Simulation summary

- Cr2As (space group P4/nmm), -1% (001) biaxial strain: DFT (PBEsol) (remark: doubtful) density of electronic states g(E) within roughly 0.4 eV on either side of the Fermi level 0.831 states/eV per atom, maximum local spin moment 1.513 μB [experimental value: unstrained Cr2As (P4/nmm): ordered moment = 1.2 μB (for Cr, 77 K, Cr II site)]
- KLuAg8Sb4 (space group C2/m), under 3 GPa: DFT (PBE) density of electronic states g(E) within roughly 0.4 eV on either side of the Fermi level 0.200 states/eV per atom
- CrTiCAs (space group R3m): DFT-LDA density of electronic states g(E) within roughly 0.4 eV on either side of the Fermi level 0.772 states/eV per atom
- AgCuAl3 (space group P3m1), -1.6% (0001) biaxial strain: DFT (PBEsol) density of electronic states g(E) within roughly 0.4 eV on either side of the Fermi level 0.279 states/eV per atom, energy relative to the unstrained structure 4.868 meV per atom, average in-plane stress (tensile positive) -3.103 GPa
- InAgO (space group Cmme): revPBE+D3 density of electronic states g(E) within roughly 0.4 eV on either side of the Fermi level 0.123 states/eV per atom
- Mn2FeCo3Ni6 (space group Pmm2), -0.8% (001) biaxial strain: DFT (PBE) density of electronic states g(E) within roughly 0.4 eV on either side of the Fermi level 1.076 states/eV per atom, spin polarization around the Fermi energy -15.51 %, maximum local spin moment 3.029 μB, energy relative to the unstrained structure 1.176 meV per atom, average in-plane stress (tensile positive) -1.919 GPa
- Hf3Pt2Si3 (space group Cmcm): DFT (r2SCAN) density of electronic states g(E) within roughly 0.4 eV on either side of the Fermi level 0.373 states/eV per atom
- HfNbAlC (space group P-6m2), P-6m2 chemical order, 33% hetero-pairs: r2SCAN+SOC density of electronic states g(E) within roughly 0.4 eV on either side of the Fermi level 0.299 states/eV per atom
- KRu2S6 (space group Fd-3m), under 8 GPa: DFT (PBEsol) density of electronic states g(E) within roughly 0.4 eV on either side of the Fermi level 0.806 states/eV per atom
- AlB2N3 (space group P3m1): PBE+D3(BJ) density of electronic states g(E) within roughly 0.4 eV on either side of the Fermi level 0.192 states/eV per atom
- Ti2SiGe3 (space group C222): revTPSS density of electronic states g(E) within roughly 0.4 eV on either side of the Fermi level 0.358 states/eV per atom
- MgZn (space group P63/mmc): DFT (PBE) density of electronic states g(E) within roughly 0.4 eV on either side of the Fermi level 0.334 states/eV per atom
- Ru5Pt (space group Pmmn), +1.5% biaxial strain in the (001) plane: WC density of electronic states g(E) within roughly 0.4 eV on either side of the Fermi level 0.993 states/eV per atom
- Mg10Al3Sn (space group Cm): DFT (PBE) density of electronic states g(E) within roughly 0.4 eV on either side of the Fermi level 0.348 states/eV per atom
- Pt8GeSi3 (space group P2/m): DFT (PBEsol) density of electronic states g(E) within roughly 0.4 eV on either side of the Fermi level 0.260 states/eV per atom, VRH shear modulus G 74.61 GPa, Young's modulus (Voigt–Reuss–Hill average) 201.5 GPa
- Co4NiSi10 (space group R-3m), +2.4% (10-10) biaxial strain: DFT (PBEsol) density of electronic states g(E) within roughly 0.4 eV on either side of the Fermi level 0.284 states/eV per atom
- manganese aluminum boride MAB phase, collinear AFM, moments changing sign from one (001) plane to the next: DFT-LDA density of electronic states g(E) within roughly 0.4 eV on either side of the Fermi level 0.564 states/eV per atom, maximum local spin moment 0.622 μB [experimental value: Mn2AlB2 (Cmmm): ordered moment = 0.71 μB (for Mn, 1.6 K, neutron powder diffraction)]
- Ti3MoS8 (space group P-6m2), +2.4% axial strain along [11-20] at fixed cross-section: GFN1-xTB (tight binding) density of electronic states g(E) within roughly 0.4 eV on either side of the Fermi level 0.583 states/eV per atom, energy relative to the unstrained structure 4.184 meV per atom, uniaxial normal stress (compression negative) 2.917 GPa
- SnSi5 (space group P-6m2): AM05 density of electronic states g(E) within roughly 0.4 eV on either side of the Fermi level 0.117 states/eV per atom
- Ta3SnS6 (space group P63/mcm), -1.6% biaxial strain in the (11-20) plane: DFT (PBEsol) (remark: doubtful) density of electronic states g(E) within roughly 0.4 eV on either side of the Fermi level 0.256 states/eV per atom
- W6CdSiSe6 (space group P-6): WC density of electronic states g(E) within roughly 0.4 eV on either side of the Fermi level 0.312 states/eV per atom
- FeZnTe2 (space group P-4m2): r2SCAN+rVV10 (remark: doubtful) density of electronic states g(E) within roughly 0.4 eV on either side of the Fermi level 0.461 states/eV per atom
- Zr2Mo2InTe8 (space group Imm2), +1% (001) biaxial strain: DFT (PBEsol) density of electronic states g(E) within roughly 0.4 eV on either side of the Fermi level 0.373 states/eV per atom, maximum local spin moment 0.000 μB
- Ni2TeCS2 (space group P21), under biaxial strain of +1% in the (001) plane, other dimensions fixed: DFT (PBE) density of electronic states g(E) within roughly 0.4 eV on either side of the Fermi level 0.563 states/eV per atom, energy relative to the unstrained structure 1.724 meV per atom, average in-plane stress (tensile positive) 1.751 GPa
- Fe5Si3 (space group P63/mcm): RPBE density of electronic states g(E) within roughly 0.4 eV on either side of the Fermi level 0.817 states/eV per atom, spin polarization around the Fermi energy -53.20 %, maximum local spin moment 1.909 μB [experimental value: ordered moment = 1.55 μB (Mn5Si3 type, for Fe, other of two inequivalent Fe sites)]
- NbWSn2Se8 (space group P3m1), at 6 GPa: DFT-LDA density of electronic states g(E) within roughly 0.4 eV on either side of the Fermi level 0.432 states/eV per atom
- Mn2Fe3Ni7 (space group Fmmm), +1% biaxial strain in the (001) plane, other dimensions held: DFT (PBEsol) density of electronic states g(E) within roughly 0.4 eV on either side of the Fermi level 1.133 states/eV per atom, spin polarization around the Fermi energy -8.39 %, maximum local spin moment 2.839 μB, energy relative to the unstrained structure 2.985 meV per atom, average in-plane stress (tensile positive) 4.440 GPa
- Ru8SiGe3 (space group P-6m2): DFT (PBE) (remark: doubtful: the average over energy may be far from the value at the Fermi level itself, and can even change the other way) density of electronic states g(E) within roughly 0.4 eV on either side of the Fermi level 1.212 states/eV per atom
- Sr3CdIrO6 (space group R-3c), +1.6% (0001) biaxial strain: DFT-LDA (remark: doubtful) density of electronic states g(E) within roughly 0.4 eV on either side of the Fermi level 0.366 states/eV per atom, spin polarization around the Fermi energy -31.10 %, energy relative to the unstrained structure 4.654 meV per atom
- Cr3Mo3CN5 (space group P3m1): AM05 density of electronic states g(E) within roughly 0.4 eV on either side of the Fermi level 0.710 states/eV per atom, spin polarization around the Fermi energy 36.24 %, maximum local spin moment 2.478 μB
- Y2CuGa8 (space group P4/mmm), -0.5% uniaxial strain parallel to [100]: DFT (PBE) density of electronic states g(E) within roughly 0.4 eV on either side of the Fermi level 0.387 states/eV per atom, energy relative to the unstrained structure 0.120 meV per atom, uniaxial normal stress (compression negative) -0.406 GPa
- ZrTiSi4 (space group P2/c): AM05 density of electronic states g(E) within roughly 0.4 eV on either side of the Fermi level 0.358 states/eV per atom